Calculated properties

As measured, C30H12O4 (P-1) at ambient pressure has a volume of 9.64 Å³/atom (100 K, diffraction). We ran PET-MAD-S 1.6+D3(BJ) (machine-learned potential) on C30H12O4 (space group P-1) (pressure: 8 GPa) and found that its volume is 7.5 Å³/atom. We ran PBEsol on Ge5CdSe4Te2 (space group Pmm2) and found that its volume is 23.1 Å³/atom. When TmCd3 (Cmcm) is measured, the volume is 22.60 Å³/atom (diffraction). When TmCd3 (space group Pm-3m) is calculated with rMS-RPBEl, the volume is 24.3 Å³/atom. When Te2PtS6 (space group C2/m) (+1.5% uniaxial strain along [010]) is calculated with HSE06+D3, the volume is 24.6 Å³/atom. When NbMoTe4 (space group Amm2) (+0.8% uniaxial deformation along [100]) is calculated with rev-vdW-DF2, the volume is 26.0 Å³/atom. When Ga6As5Sb (space group Pm) is calculated with MACE-MPA-0+D3(BJ) (machine-learned potential), the volume is 23.7 Å³/atom. In experiments on Y2O3 (Ia-3) at ambient pressure, the volume is 14.87 Å³/atom (diffraction). We ran r²SCAN on monoclinic Y2O3 (pressure: 10 GPa) and found that its volume is 13.0 Å³/atom. When Cr2Pd3Pt5 (space group Pm) (in the ferromagnetic phase) is calculated with OFR2, the volume is 14.6 Å³/atom. When Zr4B3C (space group Pm-3m) is calculated with PBEsol, the volume is 13.9 Å³/atom. In experiments on unstrained BaCu2Se2 (Pnma), the volume is 21.78 Å³/atom (diffraction). We ran r²SCAN on orthorhombic BaCu2Se2 (biaxial ε∥ = +3%, (001) plane) and found that its volume is 22.5 Å³/atom. When TaMo3S4Te4 (space group Pm) is calculated with rev-vdW-DF2, the volume is 22.1 Å³/atom. In experiments on unstrained RhSb2 (P21/c), the volume is 21.58 Å³/atom (diffraction). We ran r²SCAN on RhSb2 (space group P21/c) (+2.4% uniaxial strain along [100]) and found that its volume is 22.4 Å³/atom. When Hg5ZnSe3Te3 (space group P3m1) is calculated with PET-MAD-S 1.6 (machine-learned potential), the volume is 31.4 Å³/atom. When HfPtGe (space group Pnma) (biaxial ε∥ = +0.5%, (010) plane) is calculated with r²SCAN, the volume is 16.9 Å³/atom. When LaFe3O4 (space group Pm-3n) is calculated with HSE06, the volume is 12.5 Å³/atom. When Ni5Cu3In4 (space group P3m1) is calculated with PBEsol, the volume is 13.7 Å³/atom. We ran PBEsol on Cs5CoSeO2 (space group P4/mmm) and found that its volume is 34.7 Å³/atom. In the lab, BaFBr (P4/nmm) shows a volume of 25.20 Å³/atom (diffraction). We ran PBEsol on matlockite-type BaFBr and found that its volume is 24.4 Å³/atom. When HfZr3O8 (space group I-42m) (biaxial ε∥ = -0.75%, (100) plane) is calculated with r²SCAN, the volume is 11.1 Å³/atom. We ran PET-OMat-S (machine-learned potential) on NbNi4 (space group R-3m) and found that its volume is 12.5 Å³/atom. We ran PBEsol+D3 on Ga5AlP4Sb2 (space group P3m1) and found that its volume is 22.7 Å³/atom. When W2MoSe6 (space group P-6m2) (pressure: 1 GPa) is calculated with PET-OMat-S+D3(BJ) (machine-learned potential), the volume is 20.0 Å³/atom. When InGeO3 (space group P-31m) is calculated with r²SCAN, the volume is 14.7 Å³/atom. When Ga4NP2As (space group P3m1) is calculated with PET-OMAD-S (machine-learned potential), the volume is 18.4 Å³/atom.